1. MgVO$_{3}$ in Cmcm: r2SCAN+U shifted to the HSE06 gap refractive index at long wavelengths 1.77, electronic permittivity 3.14, refractive index at 589 nm 1.80, birefringence at long wavelengths 0.186, birefringence at 589 nm 0.200, Abbe number 33
2. LiPbWF8 in I-4: r2SCAN+U shifted to the HSE06 gap refractive index at long wavelengths 1.68, electronic permittivity 2.84, refractive index at 589 nm 1.71, birefringence at long wavelengths 0.066, birefringence at 589 nm 0.070, Abbe number 36
3. BaYGe$_{4}$N$_{7}$ in P6$_{3}$mc: r2SCAN shifted to the HSE06 gap refractive index at long wavelengths 2.26, electronic permittivity 5.10, refractive index at 589 nm 2.33, birefringence at long wavelengths 0.017, birefringence at 589 nm 0.022, Abbe number 23
4. Cs2RbRuO4 in C2: r2SCAN shifted to the HSE06 gap refractive index at long wavelengths 1.87, electronic permittivity 3.49, refractive index at 589 nm 1.98, birefringence at long wavelengths 0.108, birefringence at 589 nm 0.160, onset of direct absorption at 1 per μm 2.48 eV
5. Rb$_{3}$LaCe$_{2}$S$_{6}$ in C2/m: r2SCAN+rVV10 shifted to the HSE06 gap refractive index at long wavelengths 1.99, electronic permittivity 3.95, refractive index at 589 nm 2.04, birefringence at long wavelengths 0.091, birefringence at 589 nm 0.106, Abbe number 24
6. Ca2CrWO6 in P-1: r2SCAN+U shifted to the HSE06 gap refractive index at long wavelengths 2.36, electronic permittivity 5.58, refractive index at 589 nm 2.17, birefringence at long wavelengths 0.085, birefringence at 589 nm 0.431, onset of direct absorption at 1 per μm 1.41 eV
7. KLaCr2O8 in P21/c: r2SCAN shifted to the HSE06 gap refractive index at long wavelengths 2.02, electronic permittivity 4.10, refractive index at 589 nm 2.10, birefringence at long wavelengths 0.097, birefringence at 589 nm 0.109, Abbe number 19
8. RbRhVCl$_{6}$ in P312: r2SCAN+U+rVV10 shifted to the HSE06 gap refractive index at long wavelengths 1.92, electronic permittivity 3.68, refractive index at 589 nm 2.52, birefringence at long wavelengths 0.137, birefringence at 589 nm 0.962, onset of direct absorption at 1 per μm 2.01 eV
9. zircon-type thorium orthogermanate: r2SCAN shifted to the HSE06 gap refractive index at long wavelengths 1.86, electronic permittivity 3.47, refractive index at 589 nm 1.89, birefringence at long wavelengths 0.059, birefringence at 589 nm 0.061, Abbe number 50 [expt.: refractive index 1.954 (at 589 nm, along c, polarizing microscope)]
10. YRhNpO$_{6}$ in P-31c: r2SCAN shifted to the HSE06 gap refractive index at long wavelengths 2.36, electronic permittivity 5.57, refractive index at 589 nm 2.51, birefringence at long wavelengths 0.278, birefringence at 589 nm 0.369, Abbe number 9.4
11. Rb5Br4F in I4: r2SCAN+rVV10 shifted to the HSE06 gap refractive index at long wavelengths 1.58, electronic permittivity 2.51, refractive index at 589 nm 1.60, birefringence at long wavelengths 0.000, birefringence at 589 nm 0.000, Abbe number 41
12. C3H10CdCl3N in Pnma: r2SCAN+rVV10 shifted to the HSE06 gap refractive index at long wavelengths 1.67, electronic permittivity 2.79, refractive index at 589 nm 1.69, birefringence at long wavelengths 0.018, birefringence at 589 nm 0.020, Abbe number 46